wurtzite-type Ga₀.₇₅Sc₀.₂₅N with boron substituted on 8.33% of the cation sites, stress-free, one quasi-random Ga32Sc12B4N48 cell by HSE06 hybrid DFT (remark: not checked against measurements) => a-axis lattice parameter 3.254 Å, c-axis lattice constant 5.134 Å
polar orthorhombic (Pca2_1) Hf₀.₅Zr₀.₅O₂, Al on 3.12% of cation sites, Ga on 3.12% of cation sites, compensating O vacancies on 1.56% of O sites, stress-free, one quasi-random Hf15Zr15AlGaO63 cell by DFT-LDA (remark: not checked against measurements) => a-axis lattice parameter 5.182 Å, b-axis lattice parameter 4.981 Å, c-axis lattice constant 5.008 Å
calcium-doped HfO₂ in the polar Pca2_1 phase, Ca on 3.12% of cation sites with compensating V_O on 1.56% of O sites, (001) film at -3% biaxial strain, one quasi-random Hf31CaO63 cell by r2SCAN meta-GGA (remark: not checked against measurements) => a-axis lattice parameter 5.093 Å, b-axis lattice parameter 4.883 Å, c-axis lattice constant 5.182 Å
wurtzite Zn₀.₆₇Mg₀.₃₃O:Ga with 12.5% cation-site substitution and 6.25% of cation sites vacant for charge compensation, stress-free, one quasi-random Zn23Mg16Ga6O48 cell by HSE06 hybrid DFT (remark: not checked against measurements) => a-axis lattice parameter 3.261 Å, c-axis lattice constant 5.120 Å
wurtzite AlN with Sc on 4.17% of the cation sites, stress-free, one quasi-random Al46Sc2N48 cell by r2SCAN+rVV10 => a-axis lattice parameter 3.122 Å, c-axis lattice constant 4.983 Å
cation-anion co-doped bulk AlN in the graphite-like hexagonal phase (sheets held planar, Ca replacing 4.17% of cations and O replacing 4.17% of anions), stress-free, one quasi-random Al46Ca2N46O2 cell by r2SCAN+rVV10 (remark: not checked against measurements) => a-axis lattice parameter 3.309 Å, c-axis lattice constant 4.192 Å
cation-codoped polar orthorhombic ZrO₂ containing Lu (3.12% of cation sites) and Nb (3.12% of cation sites), stress-free, one quasi-random Zr30LuNbO64 cell by r2SCAN meta-GGA (remark: not checked against measurements) => a-axis lattice parameter 5.288 Å, b-axis lattice parameter 5.072 Å, c-axis lattice constant 5.099 Å
Pca21-phase ZrO₂ with calcium on 3.12% of its cation sites, 1.56% of its O sites vacant to compensate and a further 3.12% vacant without compensation, stress-free, one quasi-random Zr31CaO61 cell by r2SCAN meta-GGA (remark: not checked against measurements) => a-axis lattice parameter 5.286 Å, b-axis lattice parameter 5.074 Å, c-axis lattice constant 5.103 Å
cubic ZrB₁₂ [Fm3̄m] by r2SCAN meta-GGA => a-axis length 7.392 Å [measured: a = 7.408 Å]
layered hexagonal (held flat) Al0.83Sc0.17N with Y on 2.08% of the cation sites, stress-free, one quasi-random Al39Sc8YN48 cell by GGA-PBEsol (remark: not checked against measurements) => a-axis lattice parameter 3.385 Å, c-axis lattice constant 4.227 Å
rock-salt MgO supercell with 2 of its 16 Mg atoms replaced by Be, one quasi-random cell, (111) film at -2% biaxial strain, space group P1, pseudocubic axes a ≤ b ≤ c by GGA-PBEsol (remark: not checked against measurements) => cell length a 4.139 Å, unit cell parameter b 4.139 Å, c lattice parameter 4.143 Å, V_cell/Z 17.74 Å³, largest deviation of α, β or γ from 90° 1.0 deg
wurtzite-type GaN with scandium substituted on 33.3% of the cation sites, (0001) film at +1% biaxial strain, one quasi-random Ga32Sc16N48 cell by r2SCAN+rVV10 (remark: not checked against measurements) => a-axis lattice parameter 3.332 Å, c-axis lattice constant 5.133 Å
w-Al₀.₆₇Sc₀.₃₃N with 6.25% O on the anion sublattice and 2.08% compensating vacancies on the cation sublattice, stress-free, one quasi-random Al31Sc16N45O3 cell by GGA-PBEsol (remark: not checked against measurements) => a-axis lattice parameter 3.269 Å, c-axis lattice constant 4.980 Å
rutile TiO₂, (110) film clamped to the lattice of SnO2, space group Ima2, the ideal rutile cell's axes a ≤ b by DFT-LDA (remark: not checked against measurements) => cell length a 4.565 Å, unit cell parameter b 4.565 Å, c lattice parameter 3.192 Å, V_cell/Z 33.18 Å³, largest deviation of α, β or γ from 90° 4.1 deg
magnesium-doped HfO₂ in the polar Pca2_1 phase, Mg on 6.25% of cation sites with compensating V_O on 3.12% of O sites, (001) film at 0% biaxial strain, one quasi-random Hf30Mg2O62 cell by DFT-LDA (remark: not checked against measurements) => a-axis lattice parameter 5.156 Å, b-axis lattice parameter 4.982 Å, c-axis lattice constant 5.014 Å
layered hexagonal Al₀.₆₇Sc₀.₃₃N doped with 4.17 cat% Y, held flat, stress-free, one quasi-random Al30Sc16Y2N48 cell by r2SCAN meta-GGA (remark: not checked against measurements) => a-axis lattice parameter 3.460 Å, c-axis lattice constant 4.342 Å